Compound & Symmetry & Case & experiment & Functional & Remark & Result \\
\hline
CaPd2Tl & P63/mmc, hexagonal & - & - & PBE & - & theoretical density 8.91 g cm⁻³; E_compound − E_competing phases 48 meV atom⁻¹; cohesive energy (E_coh) 3.31 eV per atom; density of states at the Fermi level 0.46 per eV per atom \\
HgAsO3 & P-31m & - & - & r²SCAN+D4 & - & theoretical density 6.89 g cm⁻³; E_compound − E_competing phases -16 meV atom⁻¹ \\
RbZn4P3 & P4/mmm, tetragonal & - & volume 20.74 Å³/atom (200 K, diffraction) & LAK & - & volume 21.3 Å^3/atom \\
Li6Mn3Sn5O16 & Pc, monoclinic & - & - & r²SCAN+U & the magnetic order is undecided & net spin moment 0.00 μ_B/atom \\
MgMn3Fe8O16 & R3m, rhombohedral & - & - & r²SCAN+U & - & net spin moment 0.54 μ_B/atom \\
K2NaScSb2 & Ibam, orthorhombic & - & - & r²SCAN & - & theoretical density 3.09 g cm⁻³; E_compound − E_competing phases -53 meV atom⁻¹; cohesive energy (E_coh) 2.82 eV per atom \\
Na2AgCuF6 & P21/c, monoclinic & - & - & r²SCAN & - & computed smallest direct band-gap energy Eg,dir 0.52 eV \\
RbAuCl3 & P21/c, monoclinic & - & - & r²SCAN+rVV10 & - & theoretical density 4.53 g cm⁻³; E_compound − E_competing phases -2 meV atom⁻¹; cohesive energy (E_coh) 2.97 eV per atom \\
Cs2Te & Pnma & - & density 4.3 g/cm³ (pycnometric) & r²SCAN & - & theoretical density 4.09 g cm⁻³; E_compound − E_competing phases -166 meV atom⁻¹; cohesive energy (E_coh) 2.45 eV per atom \\
MoPtGa3Al3 & Cmmm, orthorhombic & - & - & r²SCAN & - & theoretical density 6.54 g cm⁻³; E_compound − E_competing phases 215 meV atom⁻¹; cohesive energy (E_coh) 4.11 eV per atom; density of states at the Fermi level 0.15 per eV per atom \\
CsMn2AsTe & I4mm, tetragonal & - & - & a study of an altermagnet's splitting in HSE06 (with r²SCAN+rVV10's k-mesh correction) & - & average altermagnetic splitting ⟨ΔE⟩ from HSE06 0.347 eV \\
UOI & P4/nmm, tetragonal & compare: mixture & - & LDA & - & volume V calculated within the local density approximation (LDA) 22.20 Å^3/atom; formation energy in the local density approximation -2.000 eV per atom; highest LDA on-site magnetic moment 1.76 μB \\
HgIn2Se4 & I-4 & - & - & r²SCAN+rVV10 & - & ΔEf -0.58 eV per atom \\
BaFeNiAs2 & P4/nmm & - & - & r²SCAN & - & computed band gap 0.00 eV \\
NaCuNb2S4 & P63mc, hexagonal & - & - & r²SCAN & - & volume 17.2 Å^3/atom \\
LuY2O4I & Cmcm & - & - & DD-r²SCANH with spin-orbit coupling & - & lowest direct band-to-band transition energy minus band gap in DD-r2SCANH 0.16 eV \\